MACE-MPA-0 (machine-learned potential) predicts that Ta3Mo5 [#229] has a V/N of 16.6 Å³ per atom. PET-OMAD-S (machine-learned potential) predicts that the (010) surface plane of AuIn2Sn2 [#42] (7.3 Å slab) (remark: doubtful) has a surface energy σ of 0.46 J/m2. HSE06+D3(BJ) gives MgCdTe2 [#160] (+0.75% biaxial strain in the (0001) plane ({111} of the parent cubic lattice)) a calculated largest Eg near the Fermi energy of 2.222 eV and a calculated energy of the lowest unoccupied state relative to the highest occupied state of 2.222 eV. HSE06 gives the (11-20) surface plane of CdMnS2 [#160] (6.1 Å slab) (remark: not the ground state) a largest on-site spin moment of 4.473 μB. HSEsol predicts that a sheet of Mo2NbReS8 has an EA of 4.17 eV. AM05 gives CaMg3F8 [#221] a V/N of 10.9 Å³ per atom. PBEsol predicts that a neutral aluminum antisite on the scandium site (site 2 of 2) in Sc2InAlN4 [#10] (32-atom supercell, elemental reference states) has a ΔEf of 1.50 eV. HSE06@PBE predicts that the (010) surface plane of GaAl2As3 [#44] (12.1 Å slab) has a calculated Eg (direct) of 2.269 eV. PBE predicts that hafnium on the tantalum site (site 2 of 2) in TiTa3C4 [#47] (substituted fraction x = 1/12) has an a of 3.151 Å, a b-axis length of 4.454 Å, a lattice parameter c of 6.296 Å, a mean dopant–neighbour distance over the 6 closest atoms of 2.263 Å and a change in cell volume per atom of 0.670 %. r2SCAN predicts that a neutral Pd-on-Si antisite (site 9 of 10) in TiCoPd3Si10 [Cm] (45-atom cell) has a DOS within ~0.4 eV of EF of 0.353 states/eV per atom. PBE+D3(BJ) predicts that Sb substituting for Se (site 2 of 3) in TiSSe [P3m1] (8.33% Sb) has an a of 3.415 Å, a lattice parameter c of 17.20 Å, a mean dopant–neighbour distance over the 3 closest atoms of 2.850 Å and a change in cell volume per atom of -0.027 %. SevenNet-0+D3(BJ) (machine-learned potential) gives the (010) surface plane of GaAl2Sb3 [#44] (6.5 Å slab) a surface energy σ of 0.66 J/m2. LDA predicts that a 2D slab of MgCdCl4 [#13] (1-layer slab) has a cleavage energy Ecl of 0.15 J/m2. PBEsol gives the (010) surface of VWSi4 [Cmmm] (11.7 Å film) an E_vac − EF of 4.37 eV. HSE06@PBE predicts that a 2D slab of BiAsSeTe2 [#160] (layer count 2) (remark: doubtful) has an ionization potential (IP) of 5.04 eV. HSE06@PBE gives the (001) surface plane of Ge4Si [#12] (5.5-Å-thick slab passivated with hydrogen) an ionization potential (IP) of 5.58 eV. PBE+D3 gives lead on the indium site in a sheet of InGaSSe (substituted fraction x = 1/9) (remark: doubtful: the moment doesn't fit the electron count, so bands are partly filled on this k-mesh) a total spin moment per cell of 0.504 μB and a largest on-site spin moment of 0.160 μB. r2SCAN predicts that copper on the lithium site in LiHg3 [#194] (+1.2% (0001) epitaxial strain, dopant fraction 1/6) has a DOS within ~0.4 eV of EF of 0.261 states/eV per atom. rSCAN gives a sheet of NbMoSe4 [Pmma] (1 layer) (remark: doubtful: it includes the strain energy of another functional's geometry) a formation energy from the elements of -0.85 eV atom⁻¹. LDA predicts that a 2D slab of tetradymite-type Sb2SeTe2 (layer count 3) has a cleavage energy Ecl of 0.33 J/m2. PBE+D3(BJ) gives Cd2ZnS3 [#119] a calculated Eg (direct) of 1.246 eV. PBE predicts that the (11-20) surface of Rb6PAs [P-6m2] (12.2 Å film) (remark: doubtful: the cells may differ in a second way, such as a distortion that only some of them made, so their differences needn't come from the stated change) has an E_vac − EF of 2.15 eV. PBE gives a 2D slab of Bi2Te3 an EA of 4.50 eV. PBEsol predicts that TiSnGe2O8 [Cmmm] has an a of 6.426 Å, a b-axis length of 6.487 Å and a lattice parameter c of 5.964 Å. PBE predicts that a neutral zinc vacancy in ZnAl2O4 spinel (supercell of 28 atoms) has a total spin moment per cell of 2 μB and a largest on-site spin moment of 0.253 μB. PBEsol predicts that bismuth on the germanium site (site 1 of 2) in Si5CGe4 [#44] (25% Bi-doped) has an a of 3.912 Å, a b-axis length of 19.07 Å, a lattice parameter c of 5.361 Å, a mean dopant–neighbour distance over the 4 closest atoms of 2.673 Å and a change in cell volume per atom of 7.140 %. PET-OMat-S (machine-learned potential) gives In substituting for Ga in GaAl3Sb4 [R3m] (1 in 4) a substitutional energy of 0.17 eV. In experiments on Ag (Fm-3m), the volume is 17.06 Å³/atom (diffraction). SevenNet-0 (machine-learned potential) gives Ag [Fm-3m] a V/N of 18.1 Å³ per atom. PBEsol gives a neutral silicon vacancy (next to 1 Ge and 3 Si) in SnSi2Ge3 [#156] (supercell of 24 atoms) a DOS within ~0.4 eV of EF of 0.222 states/eV per atom. PBEsol predicts that the (001) surface plane of WCu [#67] (8.0 Å slab) has a calculated electronic band gap of 0.00 eV. r2SCAN gives L10 PdHg a DOS within ~0.4 eV of EF of 0.293 states/eV per atom. PBEsol gives a neutral lanthanum self-interstitial in LaAsTe [#62] (24-atom supercell, elemental reference states) a ΔEf of 2.02 eV.